SnZrPb2O6 [P4/mmm, No. 123]
functional: DFT-PBEsol
remark: doubtful: it includes the strain energy of another functional's geometry
formation energy per atom: -2.07 eV/atom

ordered TiCl1.5I1.5 [Amm2, No. 38]
functional: DFT-r2SCAN
remark: doubtful: it includes the strain energy of another functional's geometry
formation energy per atom: -1.50 eV/atom

ordered Hf0.5Ti0.5O2 [C2/m, No. 12]
functional: DFT-PBE
formation energy per atom: -3.22 eV/atom
observed: HfTiO4 (orthorhombic alpha-PbO2 type, disordered, Pbcn): formation enthalpy -2034 kJ/mol, or -3.513 eV/atom (powder, 298 K, oxide-melt solution calorimetry with tabulated oxide enthalpies)

VRuSi [F-43m]
functional: DFT-r2SCAN
formation energy per atom: -0.31 eV/atom

Cu6Pt [R-3m, No. 166]
functional: DFT-r2SCAN
formation energy per atom: -0.03 eV/atom

NbBiTe4 [Pmn21, No. 31]
functional: PBE+D3(BJ)
formation energy per atom: -0.18 eV/atom

MoTaHf2Si4 [Pmm2, No. 25]
functional: DFT-r2SCAN
remark: doubtful: it relaxed to a cell whose proportions differ from the given one's by over 8%
formation energy per atom: -0.34 eV/atom

Nb4Hf3C3N4 [Cm, No. 8]
functional: DFT-PBEsol
formation energy per atom: -1.26 eV/atom

Al8Ir3Ti [Cmmm, No. 65]
functional: MACE-MPA-0 (machine-learned potential)
formation energy per atom: -0.49 eV/atom

Cd2SbCl [P3m1, No. 156]
functional: DFT-r2SCAN
remark: doubtful: it includes the strain energy of another functional's geometry
formation energy per atom: -0.42 eV/atom

Sn2Mn2Y3 [Pbcm, No. 57]
functional: DFT-PBE
formation energy per atom: -0.33 eV/atom

Y3Ag2AuMg3 [Amm2]
functional: PET-OMAD-S (machine-learned potential)
formation energy per atom: -0.23 eV/atom